First-principles data

## Mg2Cd3In6 (P-1)
DFT (r2SCAN) results
volume: 23.8 Å³ per atom

## LiNbO3-type zinc tin trioxide
DFT (r2SCAN) results
volume: 11.3 Å³ per atom

## Hf2Ti3Ge3 (P6_3/mcm)
DFT (r2SCAN) results
volume: 17.7 Å³ per atom

## Heusler Ni2CuSn
DFT (r2SCAN) results
volume: 12.9 Å³ per atom
observed: volume = 13.05 Å³/atom (diffraction)

## Y2AsO (R-3m)
r²SCAN+rVV10 results
volume: 18.7 Å³ per atom

## Hf4Al3 (P6/mmm)
DFT (r2SCAN) results
volume: 19.1 Å³ per atom

## Na2ZrI6 (R-3)
r²SCAN+rVV10 results
volume: 37.6 Å³ per atom

## TiTaTc2 (Fm-3m)
DFT (r2SCAN) results
volume: 15.4 Å³ per atom

## Ag8Cd16AuAl7O32 (C2)
DFT (r2SCAN) results
volume: 14.3 Å³ per atom

## stannite Ag2CdGeSe4 (I-42m)
r²SCAN+rVV10 results
volume: 26.0 Å³ per atom

## TiRh3Zn2 (Cmmm)
DFT (r2SCAN) results
volume: 13.7 Å³ per atom

## Hf3CAs (Cmcm)
DFT (r2SCAN) results
volume: 16.5 Å³ per atom

## (SF6)(SeF6)11 (P-3)
optB86b-vdW results
volume: 13.8 Å³ per atom

## Y5Sn4 (Cmce)
DFT (r2SCAN) results
volume: 28.7 Å³ per atom

## Nb3SiC (Cmcm)
DFT (r2SCAN) results
volume: 14.4 Å³ per atom

## YCoOs (Imma)
DFT (r2SCAN) results
volume: 16.9 Å³ per atom

## DyAsTe (Pnma)
r²SCAN+rVV10 results
volume: 24.8 Å³ per atom
observed: volume = 24.71 Å³/atom (153 K, diffraction)

## Ti3SnO8 (Immm)
DFT (r2SCAN) results
volume: 10.8 Å³ per atom

## SmPt4Al6 (P-6m2)
MS2 results
volume: 16.6 Å³ per atom

## CaCu3MnRu3O12 (R-3)
DFT (r2SCAN) results
volume: 9.9 Å³ per atom

## Ba11Sr4AgO16 (I4/mmm)
r²SCAN0 results
volume: 19.6 Å³ per atom

## Ag2SiTeS2 (Imm2)
r²SCAN+rVV10 results
volume: 24.0 Å³ per atom

## Si2ON2 (Cmc21)
DFT (r2SCAN) results
volume: 11.8 Å³ per atom
observed: volume = 11.82 Å³/atom (diffraction)

## Li4GeO4 (lithium orthogermanate) (Cmcm)
DFT (r2SCAN) results
volume: 9.5 Å³ per atom
observed: volume = 9.60 Å³/atom (diffraction)

## Ir8SbAs23 (Pm)
DFT (r2SCAN) results
volume: 19.5 Å³ per atom

## LiCu3Ru2O6 (C2/m)
DFT (r2SCAN) results
volume: 11.1 Å³ per atom

## clinopyroxene MgGeO3 (C2/c)
r²SCAN+rVV10 results
volume: 10.8 Å³ per atom
observed: volume = 10.88 Å³/atom (293 K, diffraction)

## ScSbO4 (Cmmm)
r²SCAN+rVV10 results
volume: 11.8 Å³ per atom

## Dy2InGe2 (P4/mbm)
DFT (r2SCAN) results
volume: 22.5 Å³ per atom
observed: volume = 22.20 Å³/atom (120 K, diffraction)

## SnSeS (P2_1/c)
r²SCAN+rVV10 results
volume: 29.1 Å³ per atom

## W3B2 (P4/mbm)
DFT (r2SCAN) results
volume: 11.5 Å³ per atom

## Cu2InSe2S (Cc)
hybrid DFT (HSE06) results
volume: 22.1 Å³ per atom